* NiSi (nickel monosilicide) (space group Pmmn, #59), (110) facet, film 8.9 angstroms in thickness: GGA-PBE work function Φ 4.8 eV [experiment: NiSi (Pnma): work function 4.84 eV]
* ordered AlTe0.5Se0.5, neutral Se on the Te site in a sheet, 36 atoms per supercell: r²SCAN (remark: doubtful) ionization potential 5.7 eV
* TaSiAs (space group P4/nmm, #129), Al substituting for Si, site fraction 1/8: PET-OMAD-S (machine-learned potential) ΔE_sub 0.6 eV
* Hf2TiCN2 (space group Imm2, #44), (010) facet, film 4.5 angstroms in thickness: r²SCAN specific surface energy 1.8 J/m2
* SnPtS4, sheet: HSE calculated bandgap energy 2.2 eV
* VS2 (space group P42/mnm), (100) surface, 11.3 Å film: GGA-PBEsol mean NN distance 2.237 Å, vertical distance between the film's topmost and bottommost nuclei 11.03 Å, shortest interatomic contact 2.189 Å
* Cd3SSeTe (space group P3m1, #156): GGA-PBE volume per atom 31 Å³/atom
* ordered Si0.25Ge0.75O2 (space group Immm, #71), neutral Ge vacancy (site 1 of 2), 36 atoms per supercell: WC (remark: doubtful: the moment doesn't fit the electron count, so bands are partly filled on this k-mesh) total spin moment m_s of the cell 3.507 Bohr magnetons, max. atomic spin moment m_s 0.586 Bohr magnetons
* K4HgP2 (space group R-3m), Sr substituting for K (10-fold site), 1 in 16: SevenNet-0 (machine-learned potential) ΔE_sub -0.8 eV
* Pb4SSe3 (space group C2/m): rev-vdW-DF2 calculated bandgap energy 0.4 eV
* TaWN2 (space group Pmn2_1, #31), (100) facet, film 4.6 angstroms in thickness: GGA-PBEsol electronic density of states near the Fermi level (within about 0.2 eV) 0.331 states/eV per atom
* InGaNAs, (11-20) film, film thickness ~8 Å, plane indexed on the ordered lattice, Sb replacing the outermost As atoms: PBE+D3 calculated direct band gap 0.445 eV
* TiRu2Al (space group P4/mmm, #123), neutral Ru on the Al site, 32-atom host supercell, chemical potentials taken from the elemental phases: PET-OMat-S (machine-learned potential) defect formation energy 2.4 eV
* NbWS4 (space group P-6m2, #187), neutral W on the Nb site, 24-atom host supercell, chemical potentials taken from the elemental phases: PET-MAD-S 1.6 (machine-learned potential) (remark: doubtful: it includes the strain energy of another functional's geometry) defect formation energy 0.7 eV
* ordered Mg0.5Zn0.5Se (space group P3m1, #156), (11-20) facet, film 6.1 angstroms in thickness: PET-OMAD-S (machine-learned potential) specific surface energy 0.4 J/m2
* Co2C (space group Pnnm), (001) surface, 7.1 Å film: DFT-LDA specific surface energy 3.4 J/m2
* ZnWO4 (space group P2/c), Bi substituting for Zn, 1 in 4: GGA-PBEsol unit-cell parameter a 4.804 Å, lattice parameter b 5.767 Å, cell length c 5.064 Å, mean dopant-site bond length (CN = 6) 2.289 Å, per-atom volume change ΔV/V_0 6.530 %
* Hf3MoC4 (space group R-3m, #166), neutral Mo on the Hf site (site 1 of 2), 32-atom host supercell, chemical potentials taken from the elemental phases: r2SCAN+rVV10 (remark: doubtful: it includes the strain energy of another functional's geometry) defect formation energy 2.5 eV
* AgAu (space group P4/mmm), (101) surface, 7.0 Å film: GGA-PBE (remark: doubtful: it includes the strain energy of another functional's geometry) specific surface energy 0.7 J/m2
* Zr6P2O (space group C2/m, #12), neutral P vacancy, 27-atom host supercell, chemical potentials taken from the elemental phases: DFT-LDA (remark: doubtful: it includes the strain energy of another functional's geometry) defect formation energy 5.1 eV
* Pt2CdSn (space group P-6m2, #187), (11-20) facet, film 4.1 angstroms in thickness: GGA-PBE specific surface energy 0.9 J/m2
* Na2Te (sodium telluride) (space group Pnma, #62), (010) facet, film 4.8 angstroms in thickness: GGA-PBE ionization potential 3.8 eV
* ordered Ga1.5Al0.5O3 (space group R3, #146), N substituting for O (site 1 of 2), 16.7% N-doped: GGA-PBE unit-cell parameter a 5.055 Å, cell length c 13.58 Å, mean dopant-site bond length (CN = 4) 2.059 Å, per-atom volume change ΔV/V_0 2.319 %
* Pt2GeSi (space group Pmc21), (010) surface, 18.0 Å film: GGA-PBEsol work function Φ 4.7 eV
* Ca2SbCl (space group P3m1), (11-20) surface, 6.9 Å film: HSE06@PBE calculated bandgap energy 1.6 eV
* A15 Mo3Ge, Ga substituting for Ge, site fraction 1/8: GGA-PBE electronic density of states near the Fermi level (within about 0.4 eV) 0.520 states/eV per atom
* ReSSe (space group P-3m1): DFT-LDA electronic density of states near the Fermi level (within about 0.2 eV) 0.562 states/eV per atom
* β-silicon nitride: r²SCAN (remark: doubtful: it includes the strain energy of another functional's geometry) E_f -1.3 eV/atom [experiment: formation enthalpy -828 kJ/mol (powder, 298.15 K, fluorine combustion calorimetry)]
* ordered Ge0.4Si0.6 (space group C2/m, #12), neutral Si vacancy (site 2 of 3), Si-rich limit, 30-atom supercell: MACE-MPA-0 (machine-learned potential) defect formation energy 1.6 eV
* Ni3Te2 (space group P2_1/m, #11): DFT-LDA (remark: doubtful: it includes the strain energy of another functional's geometry) E_f -0.1 eV/atom
* rutile germanium oxide, (110) facet, film 12.5 angstroms in thickness: PBEsol+D3(BJ) (remark: doubtful: it includes the strain energy of another functional's geometry) specific surface energy 1.3 J/m2
* B1 magnesium sulphide, neutral S vacancy, Mg-rich limit, 32-atom supercell: MACE-MPA-0 (machine-learned potential) defect formation energy 1.4 eV